BaNd2ZnO5 in I4/mcm, no. 140 by DFT (r2SCAN) -> ion-clamped dielectric constant (r²SCAN) 4.44
ordered Rb0.5Na2.5As in Immm, no. 71 by r2SCAN+rVV10 -> mean atomic volume 31.5 Å³/atom
YScO2 in R-3m, no. 166, temperature: 1800 by PET-MAD, by classical dynamics -> linear thermal expansivity α averaged over 300–1800 K in MD with a foundation potential 12.4 ppm/°C
TlBiF4 in P21/m by G₀W₀@r2SCAN -> computed Eg (G0W0) 6.03 eV
Au6InAl2 in I4/mmm, no. 139 by r2SCAN+rVV10 -> bulk modulus B 140 GPa
Cs4Au3 (211) surface in I-43d, no. 220 by DFT (r2SCAN) (remark: on the second side of (211), next to Cs) -> adsorption energy ΔE_ads of H2 dissociated into neighboring fragments, calculated with r2SCAN 0.27 eV
AuCN (gold(I) cyanide) in P6mm, no. 183 by r2SCAN+rVV10 -> shear modulus 30 GPa, Young's modulus of elasticity 78 GPa
BaSrCaMoO6 in F-43m, no. 216 by r2SCAN+rVV10 -> mass density 5.32 g/cm³, signed distance to the hull of all other phases (positive above) 38 meV atom⁻¹, atomization energy per atom 5.90 eV per atom
Sr7PbTi12O32 in Cm by hybrid DFT (HSE06) -> computed band gap with SOC 3.62 eV, mass density 4.59 g/cm³, signed distance to the hull of all other phases (positive above) 29 meV atom⁻¹
Cr5N6 in P6_3/mcm, no. 193, neutral nitrogen vacancy (V_{N}) by DFT (r2SCAN) -> energy to create a vacancy of the most electronegative constituent 1.41 eV, total magnetic moment change ΔM upon vacancy formation 1 μ_B
BiAsO4 (bismuth arsenate) in P2_1/c, no. 14 by DFT (r2SCAN) -> mean atomic volume 13.5 Å³/atom [experiment: volume = 13.35 Å³/atom (diffraction)]
MnCu8 in I4/mmm by r2SCAN+rVV10 -> enthalpy of formation 0.00 eV per atom
cubic LaMn7O12 by DFT (r2SCAN) -> net magnetic moment μ 1.40 μB/atom [experiment: LaMn7O12 (C2/m): net moment = 0.2 μB/atom (a remanent moment, at a low temperature, by magnetisation measurements, on a polycrystal)]
CsI5 (023) surface in Cmcm, no. 63 by r2SCAN+rVV10 -> E_surf 0.20 J/m2
Sr2TmTaO6 in P2_1/c, no. 14 by the study of doping limits (r2SCAN, against HSE06's band edges) -> n-type pinning energy below the CBM 0.37 eV, p-type doping limit above the VBM 1.52 eV
MnSiO3 (manganese metasilicate) in C2/c, no. 15 by r2SCAN+U -> shear modulus 46 GPa, Young's modulus of elasticity 119 GPa
Nb3Ge2 in P4/mbm, no. 127 by DFT (r2SCAN) -> elongation of the crystal's equilibrium form 1, flatness of the Wulff construction 1, area fraction of the dominant facet family in the Wulff shape 54.1 %, average surface energy γ_avg of the Wulff particle 1.78 J/m2, formation energy at a particle size of 5 nm -0.259 eV per atom, ECS sphericity 0.95
Zr2GeN in P6_3/mmc, no. 194, neutral nitrogen vacancy (V_{N}) by DFT (r2SCAN) -> total magnetic moment change ΔM upon vacancy formation 0.00 μ_B
Dy3Hg5Tl in P6_3/mcm, no. 193 by DFT (r2SCAN) -> mean atomic volume 24.1 Å³/atom
MgZn2Se2S in Cmc2_1, no. 36 by hybrid DFT (HSE06) -> computed smallest direct band-gap energy Eg,dir 3.18 eV, computed band gap with SOC 3.09 eV
low-temperature Cu7PS6 by DFT (r2SCAN) -> splitting between the lowest and next conduction bands at the conduction band minimum 0.75 eV, minimum splitting between the top two valence bands near the VBM 0.00 eV, lowest hole effective mass in any crystal direction 5.14 m_0, hole effective mass in the heaviest direction 5.14 m_0, splitting between the spin-up and spin-down valence band maxima 0.00 eV, splitting between the top two valence bands at the VBM 0.02 eV
Y6GaTe2S3 in C2/m, no. 12 by r2SCAN+rVV10 -> bulk modulus B 77 GPa
Zn3BeSe4 in I-42m by r2SCAN+rVV10 -> mass density 5.16 g/cm³, atomization energy per atom 3.32 eV per atom
A15 Mo3Os in Pm-3n, no. 223 by r2SCAN+rVV10 -> net magnetic moment μ 0.00 μB/atom